First-principles data

| Compound | Space group | Case | Method | Remark | Average electron effective mass [mₑ] | observed |
|---|---|---|---|---|---|---|
| β-LuBO<sub>3</sub> | - | - | RPBE+U | - | 0.48 | - |
| Mg1 O4 Zn3 | Cm | - | PBEsol | - | 0.20 | - |
| SnSi4C5 | I-4m2 | - | r²SCAN | - | 0.30 | - |
| O6 Sn2 Ti1 Zr1 | P4mm | - | LDA+U | doubtful: it relaxed to a cell whose proportions differ from the given one's by over 8% | 0.92 | - |
| HfGeSi2O8 | P3 | - | PBE | - | 0.67 | - |
| Ba1 Hf2 O6 Pb1 | P4/mmm | -2.4% (001) biaxial strain, out-of-plane dimension fixed | r²SCAN+SOC | - | 0.93 | - |
| corundum-type Ga<sub>2</sub>O<sub>3</sub> | - | under uniaxial strain of -1% in the [0001] direction | AM05 | - | 0.23 | Ga2O3 (alpha (corundum, rhombohedral), R-3c): electron mass 0.297 m_e (film, in the basal plane, infrared ellipsometry) |
| Bi1 Li2 O6 Sb1 | R3 | (0001) biaxial strain, ε = +0.8% | LDA | - | 0.43 | - |
| HfZr2SiO8 | I-42m | on the lattice of HfZr2TiO8 | optB88-vdW | - | 1.49 | - |
| Bi1 Ge1 Sb3 Te7 | P3m1 | - | GLLB-SC | - | 0.13 | - |
| Cu1 Na1 Te1 | P4/nmm | - | PBEsol | - | 0.08 | - |
| Ge2 O8 Ti1 Zr1 | P2 | +1.5% (001) biaxial strain, out-of-plane dimension fixed | r²SCAN | - | 1.92 | - |
| Li4 O6 Ta1 Y1 | C2 | under uniaxial strain of +1.6% in the [100] direction | PBE | - | 0.86 | - |
| cristobalite-type BPO4 | I-4 | -1% uniaxial strain along [110] | r²SCAN | - | 0.56 | - |
| Li7TaO6 | R3 | - | r²SCAN+SOC | doubtful | 2.93 | - |
| Ge1 O6 Si2 | C222 | - | PBEsol | - | 0.54 | - |
| Hg3 Mg1 S4 | Pm | - | LAK | - | 0.12 | - |
| K1 O6 Sc1 Ti2 | Pmm2 | - | LDA | doubtful | 1.29 | - |
| zinc-blende AlAs | F-43m | -2.4% uniaxial strain along [001] | PBE+D3(BJ) | - | 0.45 | unstrained AlAs (F-43m): electron mass 0.35 m_e (density-of-states, approximate) |
| O5 Sn1 W1 | Pm | - | PBE | doubtful | 0.52 | - |
| Ge2 Hf1 O8 Si1 | Pm | lattice fixed to that of HfSn<sub>2</sub>SiO<sub>8</sub> | PBE | - | 0.24 | - |
| vacancy-ordered double perovskite Cs<sub>2</sub>TiCl<sub>6</sub> | - | - | PBEsol | - | 2.54 | - |
| Ge3 O7 Zn1 | C2 | - | vdW-DF-cx | - | 0.26 | - |
| Ge1 N4 Si2 | Imma | - | PBEsol | - | 0.32 | - |